## Ti3VS8 [#71]
r²SCAN results
average distance from V to its 6 nearest neighbors: 2.374 Å

## TiCu7Al5 [C2], neutral Cu vacancy (site 3 of 3), 26-atom cell
MGGAC results
electronic density of states near the Fermi level (within about 0.4 eV): 0.364 states/eV per atom

## CrNi3 [#123], Pt substitutional on Ni (Pt_Ni) (next to 12 Ni), 1 in 27
HISS results
electronic density of states near the Fermi level (within about 0.4 eV): 0.698 states/eV per atom

## Ta3NbC2N2 [#187], (11-20) surface, 7.4 Å film
HSE results
computed energy gap: 0.00 eV

## KRuTeO6 [#149]
SevenNet-0 (machine-learned potential) results
remark: not the ground state
average volume per atom: 16.1 Å³/atom

## Tl2TiCl2Br4 [C2/m]
PET-MAD-S 1.6 (machine-learned potential) results
remark: without LO-TO splitting
ω_max(Γ): 347 cm^-1

## In3Ga3SeTe5 [#8], sheet, 2 layers
PBEsol+D3(BJ) results
computed minimum direct band gap: 1.183 eV

## Mg2TiIr5B2 [#127], Cu substitutional on Ir (Cu_Ir) (4-fold site), 1 in 20
HSE results
electronic density of states near the Fermi level (within about 0.4 eV): 0.159 states/eV per atom

## Au2SbTe [#166], (11-20) surface, 8.1 Å film
GGA-PBEsol results
work function φ: 4.81 eV

## Cu3AsS4 [#215], P substitutional on S (P_S), 1 in 16
r²SCAN results
electronic density of states near the Fermi level (within about 0.4 eV): 0.371 states/eV per atom

## AgHg2I5 [#1], neutral Hg-on-Ag antisite (Hg_Ag), 32-atom cell, from the pure elements
MS0 results
remark: doubtful: it includes the strain energy of another functional's geometry
ΔEf: 0.85 eV

## TaSnS4 [#11], sheet, 2 layers
r2SCAN+D3(BJ) results
electronic density of states near the Fermi level (within about 0.2 eV): 0.222 states/eV per atom

## Zr3GaC2 [#194], neutral Zr-on-Ga antisite (Zr_Ga), 36-atom cell, from the pure elements
r²SCAN results
ΔEf: 1.82 eV

## Ca2ZrSnP2N2 [P2/m]
HSE results
computed energy gap: 0.00 eV

## GeSiO4 [#14], (001) surface, 4.7 Å film
HSE06@PBE results
VBM depth below vacuum: 9.41 eV

## V3Zn3Al [#176], (0001) surface, 6.5 Å film
GGA-PBEsol results
electronic density of states near the Fermi level (within about 0.2 eV): 0.890 states/eV per atom

## Ti3GaC [R-3m], Pb substituting for Ga, 1 in 7
HSE results
electronic density of states near the Fermi level (within about 0.4 eV): 0.454 states/eV per atom

## Nb8SnAu3C4 [#44]
PET-OMat-S (machine-learned potential) results
S-wave velocity of the polycrystalline material: 2.686 km/s
θD from elastic constants: 358.8 K

## LiMgCl2Br [#11]
vdW-DF-cx results
computed largest Eg near the Fermi energy: 4.997 eV
computed E_gap (HOMO-LUMO): 4.997 eV

## Bi3InO6 [R-3]
r²SCAN results
lattice parameter a: 10.33 Å
length of lattice vector c: 10.75 Å

## LaNb2Fe9 [#12], Ti substitutional on Nb (Ti_Nb), 1 in 6
MACE-MPA-0 (machine-learned potential) results
substitution energy E_sub: -0.39 eV

## breathing pyrochlore CuInCr4S8
GAM results
largest single-site spin moment (m_max): 3.218 Bohr magnetons
expt.: ordered moment 2.54 μB (A-site ordered spinel (breathing pyrochlore), for Cr, 2 K, powder neutron diffraction)

## TiW [#67], (110) surface, 6.4 Å film
GGA-PBEsol results
surface energy: 2.99 J/m^2

## SrCu3Si2 [P63/mmc], (10-10) surface, 7.0 Å film
GGA-PBEsol results
computed energy gap: 0.00 eV